Formula	Symmetry	Case	Method	Remark	Result	measured
α-Bi₂Te₃	-	uniaxial strain ∥ [0001]: +0.8%	r²SCAN+D3(BJ)	-	mh* (harmonic average over directions) 0.187 m0	unstrained Bi2Te3 (R-3m): hole mass = 0.21 m_e (300 K)
orthorhombic ordered Ge₀.₅Si₀.₅O₂	No. 65	-	HSE	-	bulk elastic modulus 285 GPa	-
D019 V3Sn	P63/mmc	-	HSE	-	cell volume per atom 15 Å³ per atom	volume = 15.99 Å³/atom (diffraction)
monoclinic MgIn₂Se₂Te₂	No. 5	(001)-plane biaxial strain: -1.2%	HSE	-	me* 0.18 m0	-
monoclinic C₁₄H₁₀P₂	No. 14	-	DD-RSH-CAM	-	computed band gap 4.1 eV	-
tetragonal ordered AlSb₀.₅P₀.₅	No. 122	at 1 GPa	r²SCAN	-	median ħω of optical transitions 4.527 eV	-
tetragonal CoIn₆	No. 123	uniaxial strain ∥ [100]: -1%	GGA-PBEsol	-	computed band gap 0.0 eV	-
tetragonal Cs₂TeAt₆	No. 87	cell parameters taken from Rb₂TeAt₆	HSE	-	average distance from each atom to its closest neighbor 3.262 Å; avg. NN distance at the Cs site (8 neighbors) 4.115 Å	-
Lu3Ru2Al	P4/mmm	-2.4% biaxial strain in the (001) plane	GGA-PBEsol	-	density of states within about 0.2 eV of the Fermi energy 0.526 states/eV per atom; total energy per atom referenced to zero strain 12.57 meV per atom; avg. in-plane stress (+ = tension) -4.258 GPa	-
cubic Sn₃As₄	No. 215	-	r²SCAN	-	unit-cell edge length a 5.818 Å; density ρ 5.531 g/cc; average distance from each atom to its closest neighbor 2.653 Å; shortest center-to-vertex distance in the Sn coordination polyhedron 2.653 Å; distance from tin to the furthest atom in its first coordination sphere 2.653 Å	-
trigonal W₂Mo₂Se₃Te₅	No. 156	(0001) plane strained biaxially by -4.5%, remaining dimensions unchanged	rev-vdW-DF2	doubtful: the gap is so narrow that the bands may be inverted	me* 0.38 m0	-
hexagonal Cd₄Pd₂GaAl	No. 187	(0001)-plane biaxial strain: +1.2%	r²SCAN	-	cell volume per atom 19 Å³ per atom	-